Computed values

GW (G₀W₀@PBE) run on cuprite cuprous oxide finished: calculated band gap = 0.79 eV; vs experiment: band gap = 2.17 eV (cuprite)
HSE06@PBE run on Sr2HfZrO6 [P4/mbm] finished: calculated band gap = 5.74 eV
DFT (PBE) run on CeO2 [P42/mnm] finished: calculated band gap = 2.26 eV; vs experiment: CeO2 (fluorite, Fm-3m): band gap = 3.25 eV (powder, diffuse reflectance)
optB88-vdW run on orthorhombic VMoW2S8 [Pmm2, orthorhombic] finished: calculated band gap = 0.00 eV